Computed values

Experiment gives Fe3Ge (Pm-3m) an ordered moment of 2.2 μB (for Fe, by magnetisation measurements).
Q: What does WC give for Fe3Ge (Fm-3m)?
A: The electronic density of states near the Fermi level (within about 0.4 eV) is 0.837 states/eV per atom, the near-E_F spin polarization is -5.28 % and the largest local magnetic moment (spin contribution) is 2.561 μB.

Task: estimate the optB88-vdW result for a neutral Va(Pd) center (4-fold site) in La2Pd3AgP4 (P-4m2) (40-site supercell).
Answer: electronic density of states near the Fermi level (within about 0.4 eV) 0.325 states/eV per atom

Q: What does HISS give for a Mn(Ti) center (11-fold site) in Ti6GeSi2 (P31m) (1/18 substitution) (remark: doubtful: the cells may be in different spin or electronic states, so their differences needn't come from the stated change)?
A: The electronic density of states near the Fermi level (within about 0.4 eV) is 0.354 states/eV per atom.

Q: What does DFT (PBEsol) give for an Ag(Bi) center in rhombohedral Bi (R-3m) (1/32 substitution)?
A: The electronic density of states near the Fermi level (within about 0.4 eV) is 0.366 states/eV per atom.

Task: estimate the HISS result for a Ga(Al) center in Ni5Al (Cmmm) (1/6 substitution).
Answer: electronic density of states near the Fermi level (within about 0.4 eV) 0.230 states/eV per atom, near-E_F spin polarization -8.83 %, total magnetization of the cell 20.2 μB and largest local magnetic moment (spin contribution) 0.899 μB

Task: estimate the DFT (r2SCAN) result for an Al(Ge) center in LaAu3Ge (P1) (1/7 substitution).
Answer: electronic density of states near the Fermi level (within about 0.4 eV) 0.375 states/eV per atom

Q: What does DFT (PBEsol) give for an O(N) center (site 3 of 6) in Ta3Nb4CN6 (I4mm) (x_O = 16.7%)?
A: The electronic density of states near the Fermi level (within about 0.4 eV) is 0.407 states/eV per atom.

Task: estimate the DFT (r2SCAN) result for a Sb(Ge) center (site 4 of 4) in Y3Fe2Ge7 (P2/m) (1/14 substitution) (remark: doubtful: the average over energy may be far from the value at the Fermi level itself, and can even change the other way).
Answer: electronic density of states near the Fermi level (within about 0.4 eV) 0.543 states/eV per atom

Q: What does r2SCAN+rVV10 give for a neutral Re-on-Se antisite (site 4 of 4) in Nb2WReSe8 (Pmm2) (24-atom cell) (remark: doubtful)?
A: The electronic density of states near the Fermi level (within about 0.4 eV) is 0.299 states/eV per atom, the near-E_F spin polarization is 3.40 % and the total magnetization of the cell is 0.545 μB.

Task: estimate the vdW-DF-cx result for AlTe (Fm-3m).
Answer: electronic density of states near the Fermi level (within about 0.4 eV) 0.425 states/eV per atom

Task: estimate the DFT (PBEsol) result for a Li(Ag) center in AgAl7 (Fm-3m) (1/4 substitution).
Answer: electronic density of states near the Fermi level (within about 0.4 eV) 0.372 states/eV per atom

Q: What does BEEF-vdW give for a neutral Ni vacancy (next to 8 Al, 2 Ni and 2 Pt) in TiPtNi3Al5 (P1) (30-atom cell)?
A: The electronic density of states near the Fermi level (within about 0.4 eV) is 0.497 states/eV per atom.

Q: What does hybrid DFT (HSE06) give for a Mn(Nb) center (next to 6 Nb, 5 Si and 4 Ti) in Ti5Nb5Si6 (Amm2) (1/10 substitution)?
A: The electronic density of states near the Fermi level (within about 0.4 eV) is 0.529 states/eV per atom, the near-E_F spin polarization is -4.22 %, the total magnetization of the cell is 4.021 μB and the largest local magnetic moment (spin contribution) is 4.137 μB.

Task: estimate the hybrid DFT (HSE06) result for an In(Sn) center in Ca3PtGa3Sn2 (P31m) (1/6 substitution).
Answer: electronic density of states near the Fermi level (within about 0.4 eV) 0.328 states/eV per atom

Task: estimate the MGGAC result for Co6BSi2 (P-62m).
Answer: electronic density of states near the Fermi level (within about 0.4 eV) 0.632 states/eV per atom, near-E_F spin polarization -60.56 % and largest local magnetic moment (spin contribution) 1.354 μB

Task: estimate the DFT (PBEsol) result for a neutral Sc vacancy in ScZrNi2 (Fm-3m) (32-atom cell).
Answer: electronic density of states near the Fermi level (within about 0.4 eV) 0.827 states/eV per atom

Q: What does DFT (PBEsol) give for NbV3Cr2Co2 (I4mm)?
A: The electronic density of states near the Fermi level (within about 0.4 eV) is 1.015 states/eV per atom, the near-E_F spin polarization is 14.47 %, the polycrystalline shear modulus in the Voigt-Reuss-Hill approximation is 67.31 GPa, the Young's modulus (Voigt–Reuss–Hill average) is 183.5 GPa, the maximum zone-centre phonon frequency ω_max of the modelled cell is 323.5 cm⁻¹ and the largest local magnetic moment (spin contribution) is 0.745 μB.

Q: What does GAM give for a Hf(Ti) center (site 2 of 2) in Ti2MoAl5 (P4/mmm) (1/8 substitution)?
A: The electronic density of states near the Fermi level (within about 0.4 eV) is 0.736 states/eV per atom.

Q: What does r2SCAN+rVV10 give for Au substituting for Pt (next to 10 Pt and 2 Sc) in ScPt7 (Fm-3m) (1 in 28)?
A: The electronic density of states near the Fermi level (within about 0.4 eV) is 0.871 states/eV per atom.

Task: estimate the WC result for a Sb(Sn) center in Mg3Au4Sn (Im-3m) (1/4 substitution).
Answer: electronic density of states near the Fermi level (within about 0.4 eV) 0.291 states/eV per atom

Task: estimate the optPBE-vdW result for MoCoGa (I4mm).
Answer: electronic density of states near the Fermi level (within about 0.4 eV) 0.695 states/eV per atom, near-E_F spin polarization 5.34 % and largest local magnetic moment (spin contribution) 0.223 μB

Q: What does hybrid DFT (HSE06) give for a neutral Si(Co) center in TiCoSi (P4/nmm) (24-site supercell)?
A: The electronic density of states near the Fermi level (within about 0.4 eV) is 0.391 states/eV per atom.

Q: What does DFT (r2SCAN) give for SrNi2Si2N (I4/mmm)?
A: The electronic density of states near the Fermi level (within about 0.4 eV) is 0.343 states/eV per atom.

Task: estimate the DFT (PBEsol) result for a Pb(Zr) center (15-fold site) in Zr3AlS (Cmcm) (1/18 substitution).
Answer: electronic density of states near the Fermi level (within about 0.4 eV) 0.631 states/eV per atom